DFT results

1. Cs₈P₂S (Immm): hybrid DFT (HSE06) calculated band gap 1.14 eV
2. TlCuSe₂O₈ (R3̄): hybrid DFT (HSE06) calculated band gap 1.51 eV
3. Ba4GaI2Br (P2/m): hybrid DFT (HSE06) calculated band gap 0.00 eV
4. NaCa₆TiSi₄O₁₈ (P1̄): DFT (r2SCAN) calculated band gap 0.84 eV
5. BaCdSe₂O₈ (R3̄): hybrid DFT (HSE06) calculated band gap 5.14 eV
6. CsEuInTe3 (Cmcm): hybrid DFT (HSE06) calculated band gap 0.93 eV
7. POF3 (P-3m1): hybrid DFT (HSE06) calculated band gap 8.04 eV
8. VMgCsBr₆ (C2): hybrid DFT (HSE06) calculated band gap 2.63 eV
9. SrLiK₂Cl₅ (Cmc2₁): hybrid DFT (HSE06) calculated band gap 6.54 eV
10. Ca₂AsAt (R3̄m): r2SCAN+rVV10 calculated band gap 1.90 eV
11. La2MgO2Se2 (P-4m2): hybrid DFT (HSE06) calculated band gap 3.65 eV
12. InTlP₂S₆ (P1̄): hybrid DFT (HSE06) calculated band gap 2.77 eV
13. Gd₂SrK₇B₁₅O₃₀ (R32): hybrid DFT (HSE06) calculated band gap 6.10 eV
14. U₃LaRb₄Te₈ (R3̄m): hybrid DFT (HSE06) calculated band gap 1.05 eV
15. UCeBa₂As₄ (P2/m): hybrid DFT (HSE06) calculated band gap 0.11 eV
16. Gd3NSe3 (Pnma): hybrid DFT (HSE06) calculated band gap 1.86 eV
17. TiLi₂N₂ (P3̄m1): hybrid DFT (HSE06) calculated band gap 1.90 eV
18. GaCuRuSc (F4̄3m): DFT (r2SCAN) calculated band gap 0.00 eV
19. Co₃GdO₆ (C2/m): hybrid DFT (HSE06) calculated band gap 4.11 eV
20. hexagonal Gd2O2S (P-3m1): hybrid DFT (HSE06) calculated band gap 4.09 eV; vs experiment: optical gap = 4.6 eV (roughly, at an unstated temperature)
21. InCa₂Cs₂Cl₇ (I4/mmm): hybrid DFT (HSE06) calculated band gap 5.29 eV
22. NpFeCdO₆ (P4₂nm): hybrid DFT (HSE06) calculated band gap 2.41 eV
23. CrSrF₅ (P2₁2₁2₁): r2SCAN+U calculated band gap 4.03 eV
24. Pd₃LaBa₄O₁₂ (C2/m): hybrid DFT (HSE06) calculated band gap 0.00 eV
25. NiCu₂S₃ (Imm2): hybrid DFT (HSE06) calculated band gap 0.00 eV
26. SrCrRuP2 (I-4m2): hybrid DFT (HSE06) calculated band gap 0.00 eV
27. UCe₂Cs₃S₆ (C2/m): hybrid DFT (HSE06) calculated band gap 0.85 eV
28. Bi₂La₄SbAs (P2/m): hybrid DFT (HSE06) calculated band gap 0.00 eV
29. La₁₄CSb₈O₇ (P4bm): hybrid DFT (HSE06) calculated band gap 0.00 eV
30. CoKCsBr₄ (P2₁/m): hybrid DFT (HSE06) calculated band gap 4.19 eV
31. Sc₆As₂PS₃ (C2/m): DFT (r2SCAN) calculated band gap 0.00 eV
32. Sr2HgF8 (Immm): hybrid DFT (HSE06) calculated band gap 0.83 eV